barite-type BaCrO4: calculated and measured properties

Bulk modulus: calculated: r2SCAN+D3 57.4 GPa; optB86b-vdW 55 GPa; vdW-DF3-opt2 55.3 GPa; optB88-vdW 54.7 GPa; HSE06+D3 55.7 GPa; r2SCAN+D4 56.9 GPa; DFT-r2SCAN 54.9 GPa; r2SCAN0 56.3 GPa; vdW-DF-cx 53.5 GPa; r2SCAN+U 55 GPa; RPA, on the r2SCAN structure 54.7 GPa; rVV10 56.4 GPa; revPBE+D3 45.3 GPa; rev-vdW-DF2 53.7 GPa | lab: 53.3 GPa (powder, synchrotron X-ray diffraction in a diamond-anvil cell with helium); 53 GPa (high-pressure X-ray diffraction in methanol-ethanol)
Volume: calculated: r2SCAN+U 15.4 Å³/atom; DFT (LDA) 14.24 Å³/atom; revPBE+D3 15.79 Å³/atom; DFT-r2SCAN 15.4 Å³/atom; rev-vdW-DF2 15.32 Å³/atom; optB88-vdW 15.4 Å³/atom; DFT-PBE 16.02 Å³/atom; HSE06+D3 15 Å³/atom; DFT-PBEsol 15 Å³/atom; vdW-DF3-opt2 15.18 Å³/atom; CHGNet 0.3.0 (machine-learned potential) 16.47 Å³/atom; PBE0 15.57 Å³/atom; PBE+D3 15.52 Å³/atom; DFT-HSE06 15.61 Å³/atom | lab: 15.38 Å³/atom (diffraction)
Formation energy: calculated: r2SCAN+U -2.51 eV/atom; DFT-r2SCAN -2.583 eV/atom; r2SCAN0 -2.302 eV/atom; DFT-PBE -2.447 eV/atom; HSEsol -2.322 eV/atom; PBE0 -2.26 eV/atom; PBE+D3 -2.478 eV/atom; DFT (LDA) -2.703 eV/atom; vdW-DF2 -2.781 eV/atom; MS2 -2.446 eV/atom; BEEF-vdW -2.492 eV/atom; DFT-PBEsol -2.485 eV/atom; DFT-HSE06 -2.247 eV/atom; optB88-vdW -2.69 eV/atom | lab: -1428 kJ/mol, or -2.4667 eV/atom (formation enthalpy, 298 K)